Calculated properties

Calculations on FeCoNi (C2/m) with LDA yield a formation energy per atom of 0.02 eV atom⁻¹.
With r²SCAN, we obtain for Hf2Zr2S5Se3 (Cm) (remark: doubtful: it includes the strain energy of another functional's geometry) a formation energy per atom of -1.71 eV atom⁻¹.
With PBE, we obtain for Cd2P3Cl (C2/c) a formation energy per atom of -0.38 eV atom⁻¹.
Calculations on K2BiAsSnS6 (P3) with LDA yield a formation energy per atom of -0.72 eV atom⁻¹.
With PET-MAD-S 1.6 (machine-learned potential), we obtain for InGa2Al3P6 (Cm) a formation energy per atom of -0.60 eV atom⁻¹.
With PBE, we obtain for Ge2Sb2Te5 (Cm) a formation energy per atom of -0.07 eV atom⁻¹. In experiments on Ge2Sb2Te5 (layered tetradymite-like, P-3m1), the formation enthalpy is -96.16 kJ/mol (298 K, silver-saturated, extrapolated from 455-505 K, EMF of galvanic cells).
With LDA, we obtain for SnO2 (P3121) (remark: doubtful: it includes the strain energy of another functional's geometry) a formation energy per atom of -1.55 eV atom⁻¹. Experiment gives SnO2 (tetragonal, P42/mnm) a formation enthalpy of -2.006 eV/atom (298 K).
Calculations on ZrTiSe4 (P2/m) with vdW-DF-cx (remark: doubtful: it includes the strain energy of another functional's geometry) yield a formation energy per atom of -1.30 eV atom⁻¹.
With PET-MAD-S 1.6 (machine-learned potential), we obtain for Sn2PbGe5Te2Se6 (Cm) (remark: doubtful: it includes the strain energy of another functional's geometry) a formation energy per atom of -0.22 eV atom⁻¹.
With r²SCAN, we obtain for LiAgNb2N3F3 (C2) a formation energy per atom of -1.73 eV atom⁻¹.
Calculations on rutile-type SiO2 with r²SCAN+D3(BJ)-ATM yield a formation energy per atom of -2.93 eV atom⁻¹. Measurements on SiO2 (P42/mnm) find a formation enthalpy of -874.4 kJ/mol (stishovite, 298 K).
With PBEsol, we obtain for MoSn3O8 (Cmmm) a formation energy per atom of -1.73 eV atom⁻¹.
Calculations on Ge3Si (Pmn21) with PBEsol yield a formation energy per atom of 0.03 eV atom⁻¹.
Calculations on GeP3 (R-3m) with PBE (remark: doubtful: it includes the strain energy of another functional's geometry) yield a formation energy per atom of 0.01 eV atom⁻¹.
Calculations on Cs3KAg2Bi2 (Pm) with r²SCAN (remark: doubtful: it includes the strain energy of another functional's geometry) yield a formation energy per atom of -0.42 eV atom⁻¹.
With PET-OMat-S+D3(BJ) (machine-learned potential), we obtain for InGaS2 (P63mc) a formation energy per atom of -0.63 eV atom⁻¹.
Calculations on Ni2SSe (P-6m2) with PET-OMat-S (machine-learned potential) yield a formation energy per atom of -0.24 eV atom⁻¹.
Calculations on SnSSe (P3m1) with PET-OMat-S (machine-learned potential) (remark: doubtful: it includes the strain energy of another functional's geometry) yield a formation energy per atom of -0.33 eV atom⁻¹.
With PET-OMat-S (machine-learned potential), we obtain for PdSn4 (Ccce) a formation energy per atom of -0.24 eV atom⁻¹. As measured, it has a formation enthalpy of -135 kJ/mol.
Calculations on B2CSe (R3m) with LAK (remark: doubtful: it includes the strain energy of another functional's geometry) yield a formation energy per atom of 0.24 eV atom⁻¹.
Calculations on GeHf2O6 (C222) with PBEsol yield a formation energy per atom of -2.77 eV atom⁻¹.
With PET-OMat-S+D3(BJ) (machine-learned potential), we obtain for Al3In5P2As2Sb4 (Cm) a formation energy per atom of -0.12 eV atom⁻¹.
Calculations on K2Ag2SiGeO6 (C2) with PBE+D3(BJ) (remark: doubtful: it includes the strain energy of another functional's geometry) yield a formation energy per atom of -1.53 eV atom⁻¹.
Calculations on HfZrBr4Cl4 (P2) with MACE-MPA-0+D3(BJ) (machine-learned potential) yield a formation energy per atom of -1.89 eV atom⁻¹.
Calculations on Sc2Co (I4/mcm) with PBE yield a formation energy per atom of -0.25 eV atom⁻¹. In the lab, it shows a formation enthalpy of -80.09 kJ/mol, or -0.2767 eV/atom (powder, direct synthesis calorimetry).
With MS2, we obtain for a two-dimensional crystal of Tl4H3F a formation energy per atom of -0.04 eV atom⁻¹.
Calculations on W2GeSi3 (Amm2) with rev-vdW-DF2 (remark: doubtful: it includes the strain energy of another functional's geometry) yield a formation energy per atom of -0.13 eV atom⁻¹.
Calculations on In4PSb3 (Amm2) with vdW-DF-cx yield a formation energy per atom of -0.06 eV atom⁻¹.
Calculations on SnSi2C3 (Imm2) with rSCAN (remark: doubtful: it includes the strain energy of another functional's geometry) yield a formation energy per atom of 0.06 eV atom⁻¹.
With PBEsol, we obtain for Sc2In4O9 (Cm) a formation energy per atom of -2.22 eV atom⁻¹.
With PBE, we obtain for HfNbCrN3 (P3m1) a formation energy per atom of -0.98 eV atom⁻¹.
With PET-OMat-S (machine-learned potential), we obtain for Re2Mo2S5Se3 (Pm) (remark: doubtful: it includes the strain energy of another functional's geometry) a formation energy per atom of -0.52 eV atom⁻¹.